{"compound": "Ga4SnS7", "space_group": "Pc", "method": "HSE06", "calculated E_g^dir [eV]": 3.45, "calculated SOC-corrected band gap [eV]": 3.24, "calculated minimum vertical band gap in the presence of SOC [eV]": 3.45, "measured": "band gap 3.1 eV, band gap 3.1 eV (monoclinic)"}
{"compound": "C10H10BrNS", "space_group": "P-1, #2", "method": "r2SCAN+rVV10", "conduction-band effective mass at 3° from the a axis [m_0]": 6.2}